When F7 In2 Tl1 [C2/m] is calculated with r²SCAN+rVV10, the stabilisation energy of the self-trapped hole relative to the delocalised hole is 1.18 eV and the hole polaron level above the VBM is 2.60 eV. When IrAsS [Pmn21] is calculated with r2SCAN, the mass per unit volume is 9.79 g/cm3, the E_hull (compound itself excluded from the hull) is 39 meV/atom and the atomization energy per atom is 4.98 eV atom⁻¹. Measurements on IrAsS (pyrite type, Pa-3) find a density of 10.23 g/cm³ (298 K, X-ray density). When Cd1 Cu2 Ge1 S2 Se2 [C2] is calculated with HSE06, the computed minimum direct band gap is 1.24 eV. When Ag1 Ge1 In1 S4 [Pnma] is calculated with r2SCAN, the magnetic moment is 0.00 μB/atom. When O9 V5 [P1̄] is calculated with r²SCANh, the E_f is -2.67 eV atom⁻¹. In experiments on it, the formation enthalpy is -3393 kJ/mol (powder, 298.15 K, combustion calorimetry). We ran HSE06 on H3 N1 Y2 [I4̄2d] and found that its computed minimum direct band gap is 2.91 eV and its computed band gap including spin-orbit coupling is 2.79 eV. We ran r²SCAN+rVV10 on Se17 Ta8 [C2/m] (nonmagnetic calculation) and found that its mass per unit volume is 7.76 g/cm3, its atomization energy per atom is 5.35 eV atom⁻¹ and its DOS at the Fermi level is 0.572 per eV per atom. We ran PET-MAD on a (001) slab of Pd5 Tl1 [Pmm2] and found that its E_ads(H₂O, molecular) (MLIP energies and geometries) is -0.50 eV.